Simulation summary

Q: What does MACE-MPA-0 (machine-learned potential) give for RhAs in P63/mmc?
A: The mean atomic volume is 16 A^3/atom.
Measurements on RhAs (Pnma) find a volume of 15.09 Å³/atom (diffraction).

Task: estimate the r2SCAN meta-GGA result for AgGeSiP3 in #1.
Answer: mean atomic volume 20 A^3/atom

Task: estimate the r2SCAN meta-GGA result for Tl2BaSn2Te4 in #12.
Answer: mean atomic volume 37 A^3/atom

Q: What does PET-OMAD-S (machine-learned potential) give for Y2SbTe in #123?
A: The mean atomic volume is 28 A^3/atom.

Task: estimate the SG4 result for cubic perovskite BaMoO3 in #221 (-3% uniaxial strain along [111]).
Answer: mean atomic volume 13 A^3/atom

Q: What does PET-OMat-S (machine-learned potential) give for SrSe2 in C2/c?
A: The mean atomic volume is 30 A^3/atom.

Q: What does MACE-MPA-0+D3(BJ) (machine-learned potential) give for distrontium stannate in #64 (-1% biaxial strain in the (100) plane)?
A: The mean atomic volume is 15 A^3/atom.

Q: What does r2SCAN meta-GGA give for HgPbSn2Te4 in #10?
A: The mean atomic volume is 32 A^3/atom.

Q: What does TPSS give for TaMoNb4W6 in #139?
A: The mean atomic volume is 17 A^3/atom.

Task: estimate the r2SCAN meta-GGA result for YNiAuZn in #160 (+1.5% biaxial strain in the (0001) plane).
Answer: mean atomic volume 19 A^3/atom

Q: What does PBEsol+D3 give for chalcopyrite silver aluminum disulfide in #122?
A: The mean atomic volume is 20 A^3/atom.
In the lab, it shows a volume of 20.80 Å³/atom (diffraction).

Task: estimate the r2SCAN+rVV10 result for AuAg2In in #139.
Answer: mean atomic volume 18 A^3/atom

Q: What does HSE06 hybrid DFT give for mercury(II) fluoride in #62?
A: The mean atomic volume is 14 A^3/atom.
Experiment gives HgF2 (Fm-3m) a volume of 14.17 Å³/atom (diffraction).

Q: What does GFN1-xTB (tight binding) give for InGaAl2P4 in #8 (-3% biaxial strain in the (001) plane)?
A: The mean atomic volume is 22 A^3/atom.

Q: What does HSE06 hybrid DFT give for 10H-carborundum in #156?
A: The mean atomic volume is 10 A^3/atom.
In experiments on it, the volume is 10.34 Å³/atom (diffraction).

Task: estimate the r2SCAN+rVV10 result for WSTe in #160 (-1% biaxial strain in the (0001) plane).
Answer: mean atomic volume 21 A^3/atom

Q: What does HSE06 hybrid DFT give for Nb2Pd in I4/mcm (-0.8% biaxial strain in the (001) plane)?
A: The mean atomic volume is 17 A^3/atom.

Q: What does rev-vdW-DF2 give for TiAuIn2 in #123 (-3.6% uniaxial strain along [001])?
A: The mean atomic volume is 19 A^3/atom.

Task: estimate the SCAN result for LiY2AuO2Te2 in #115.
Answer: mean atomic volume 19 A^3/atom

Task: estimate the r2SCAN+rVV10 result for Ni8LiCu3 in #164.
Answer: mean atomic volume 11 A^3/atom

Q: What does CAM-B3LYP give for Cu2CdGeS2Se2 in #42 (-1.2% biaxial strain in the (001) plane)?
A: The mean atomic volume is 22 A^3/atom.

Task: estimate the DFT (PBEsol) result for trititanium aluminide in #59.
Answer: mean atomic volume 16 A^3/atom
Experiment gives Ti3Al (P63/mmc) a volume of 16.72 Å³/atom (300 K, diffraction).

Task: estimate the LC-ωPBE result for Sr4Te3 in #166 (at 2 GPa).
Answer: mean atomic volume 38 A^3/atom

Task: estimate the r2SCAN meta-GGA result for Ta5Rh2 in #139.
Answer: mean atomic volume 17 A^3/atom

Task: estimate the r2SCAN+D3(BJ) result for half-Heusler ZrIrAs.
Answer: mean atomic volume 19 A^3/atom

Q: What does DFT-LDA give for SnPtO4 in #109?
A: The mean atomic volume is 11 A^3/atom.

Task: estimate the LAK result for TaAl2 in Cmcm.
Answer: mean atomic volume 16 A^3/atom

Task: estimate the r2SCAN meta-GGA result for InAlO3 in #155.
Answer: mean atomic volume 11 A^3/atom

Task: estimate the HISS+SOC result for HfTiPd in #129.
Answer: mean atomic volume 18 A^3/atom

Q: What does HISS give for Li2BeSiTe4 in #82 (at 4 GPa)?
A: The mean atomic volume is 25 A^3/atom.

Task: estimate the r2SCAN meta-GGA result for Rh4Co in I4/m.
Answer: mean atomic volume 13 A^3/atom

Task: estimate the WC result for ScInN2 in #166.
Answer: mean atomic volume 12 A^3/atom